Calculated properties

Y6RuI10 (P-1) by r²SCAN+rVV10 => bulk over shear modulus 1.48, longitudinal sound speed 2.81 km/s, transverse sound speed 1.67 km/s, mean sound speed 1.85 km/s, Debye temperature 166 K, minimum lattice thermal conductivity 0.31 W/(m K)
TiVMn (Imma) by r2SCAN (remark: metallic, and in good metals electrons carry most of the heat) => bulk over shear modulus 1.54, longitudinal sound speed 5.89 km/s, transverse sound speed 3.48 km/s, mean sound speed 3.85 km/s, Debye temperature 472 K, minimum lattice thermal conductivity 1.2 W/(m K)
KF·4H2O (#14) by r²SCAN+rVV10 => bulk over shear modulus 3.71, longitudinal sound speed 4.52 km/s, transverse sound speed 2.01 km/s, mean sound speed 2.27 km/s, Debye temperature 312 K, minimum lattice thermal conductivity 1.0 W/(m K)
TiNb2Pd (#99) by r2SCAN (remark: metallic, and in good metals electrons carry most of the heat) => bulk over shear modulus 3.21, longitudinal sound speed 5.33 km/s, transverse sound speed 2.50 km/s, mean sound speed 2.81 km/s, Debye temperature 327 K, minimum lattice thermal conductivity 0.87 W/(m K)
GaCr2VO6 (#146) by r²SCAN+U => bulk over shear modulus 2.25, longitudinal sound speed 8.27 km/s, transverse sound speed 4.37 km/s, mean sound speed 4.88 km/s, Debye temperature 679 K, minimum lattice thermal conductivity 2.1 W/(m K)
ScCu5Sn2 (#123) by r2SCAN (remark: metallic, and in good metals electrons carry most of the heat) => bulk over shear modulus 3.20, longitudinal sound speed 4.43 km/s, transverse sound speed 2.08 km/s, mean sound speed 2.34 km/s, Debye temperature 281 K, minimum lattice thermal conductivity 0.77 W/(m K)
GeSb2Te4 (R3m) by r²SCAN+rVV10 => bulk over shear modulus 1.76, longitudinal sound speed 3.00 km/s, transverse sound speed 1.70 km/s, mean sound speed 1.89 km/s, Debye temperature 179 K, minimum lattice thermal conductivity 0.36 W/(m K) [measured: GeSb2Te4 (trigonal layered septuple-layer structure with Ge/Sb site disorder, R-3m): Debye temperature 164 K (single crystal, calorimetric, low-temperature heat capacity fit)]
Ba5Pt2Ge (I4/mcm) by r2SCAN (remark: metallic, and in good metals electrons carry most of the heat) => bulk over shear modulus 2.56, longitudinal sound speed 2.59 km/s, transverse sound speed 1.31 km/s, mean sound speed 1.47 km/s, Debye temperature 134 K, minimum lattice thermal conductivity 0.27 W/(m K)
La2Ru2Si (#15) by r2SCAN (remark: metallic, and in good metals electrons carry most of the heat) => bulk over shear modulus 3.82, longitudinal sound speed 3.93 km/s, transverse sound speed 1.73 km/s, mean sound speed 1.95 km/s, Debye temperature 209 K, minimum lattice thermal conductivity 0.53 W/(m K)
MgZrCoIr (#216) by r2SCAN (remark: metallic, and in good metals electrons carry most of the heat) => bulk over shear modulus 2.22, longitudinal sound speed 4.92 km/s, transverse sound speed 2.61 km/s, mean sound speed 2.92 km/s, Debye temperature 346 K, minimum lattice thermal conductivity 0.90 W/(m K)
thallium(I) metaphosphate (#114) by r2SCAN => bulk over shear modulus 3.60, longitudinal sound speed 2.46 km/s, transverse sound speed 1.11 km/s, mean sound speed 1.25 km/s, Debye temperature 147 K, minimum lattice thermal conductivity 0.41 W/(m K)
La2FeSi2 (#12) by r2SCAN (remark: metallic, and in good metals electrons carry most of the heat) => bulk over shear modulus 1.65, longitudinal sound speed 4.49 km/s, transverse sound speed 2.60 km/s, mean sound speed 2.88 km/s, Debye temperature 302 K, minimum lattice thermal conductivity 0.67 W/(m K)
BaMgInSn2 (#119) by r2SCAN (remark: metallic, and in good metals electrons carry most of the heat) => bulk over shear modulus 2.90, longitudinal sound speed 3.21 km/s, transverse sound speed 1.56 km/s, mean sound speed 1.75 km/s, Debye temperature 167 K, minimum lattice thermal conductivity 0.36 W/(m K)
Sc4CoRu (I422) by r2SCAN (remark: metallic, and in good metals electrons carry most of the heat) => bulk over shear modulus 3.85, longitudinal sound speed 4.93 km/s, transverse sound speed 2.16 km/s, mean sound speed 2.44 km/s, Debye temperature 272 K, minimum lattice thermal conductivity 0.72 W/(m K)
Ca2AuSi (#160) by r²SCAN+rVV10 => bulk over shear modulus 2.07, longitudinal sound speed 3.49 km/s, transverse sound speed 1.89 km/s, mean sound speed 2.11 km/s, Debye temperature 204 K, minimum lattice thermal conductivity 0.43 W/(m K)
Ti16C5N3 (#8) by r2SCAN (remark: metallic, and in good metals electrons carry most of the heat) => bulk over shear modulus 1.97, longitudinal sound speed 7.72 km/s, transverse sound speed 4.24 km/s, mean sound speed 4.73 km/s, Debye temperature 601 K, minimum lattice thermal conductivity 1.6 W/(m K)
CaLaMnNbO6 (#7) by r²SCAN+U => bulk over shear modulus 2.88, longitudinal sound speed 5.15 km/s, transverse sound speed 2.51 km/s, mean sound speed 2.82 km/s, Debye temperature 350 K, minimum lattice thermal conductivity 0.98 W/(m K)
Sc2Ge3 (Immm) by r2SCAN (remark: metallic, and in good metals electrons carry most of the heat) => bulk over shear modulus 1.80, longitudinal sound speed 5.32 km/s, transverse sound speed 3.00 km/s, mean sound speed 3.34 km/s, Debye temperature 374 K, minimum lattice thermal conductivity 0.89 W/(m K)
WAlSi (Fdd2) by r2SCAN (remark: metallic, and in good metals electrons carry most of the heat) => bulk over shear modulus 1.70, longitudinal sound speed 6.27 km/s, transverse sound speed 3.60 km/s, mean sound speed 4.00 km/s, Debye temperature 492 K, minimum lattice thermal conductivity 1.3 W/(m K)
SrY2GeN4 (#63) by r2SCAN => bulk over shear modulus 1.56, longitudinal sound speed 6.76 km/s, transverse sound speed 3.97 km/s, mean sound speed 4.40 km/s, Debye temperature 533 K, minimum lattice thermal conductivity 1.4 W/(m K)
monazite-type praseodymium vanadate by r2SCAN => bulk over shear modulus 2.41, longitudinal sound speed 5.75 km/s, transverse sound speed 2.97 km/s, mean sound speed 3.33 km/s, Debye temperature 415 K, minimum lattice thermal conductivity 1.1 W/(m K)
YMgZn17 (R3m) by r2SCAN (remark: metallic, and in good metals electrons carry most of the heat) => bulk over shear modulus 1.87, longitudinal sound speed 4.61 km/s, transverse sound speed 2.57 km/s, mean sound speed 2.87 km/s, Debye temperature 343 K, minimum lattice thermal conductivity 0.88 W/(m K)
BaIrPtGa2 (#129) by r2SCAN (remark: metallic, and in good metals electrons carry most of the heat) => bulk over shear modulus 2.57, longitudinal sound speed 3.64 km/s, transverse sound speed 1.84 km/s, mean sound speed 2.06 km/s, Debye temperature 224 K, minimum lattice thermal conductivity 0.54 W/(m K)
Y2ScAuC (P4/mmm) by r2SCAN (remark: metallic, and in good metals electrons carry most of the heat) => bulk over shear modulus 1.77, longitudinal sound speed 4.89 km/s, transverse sound speed 2.77 km/s, mean sound speed 3.09 km/s, Debye temperature 333 K, minimum lattice thermal conductivity 0.76 W/(m K)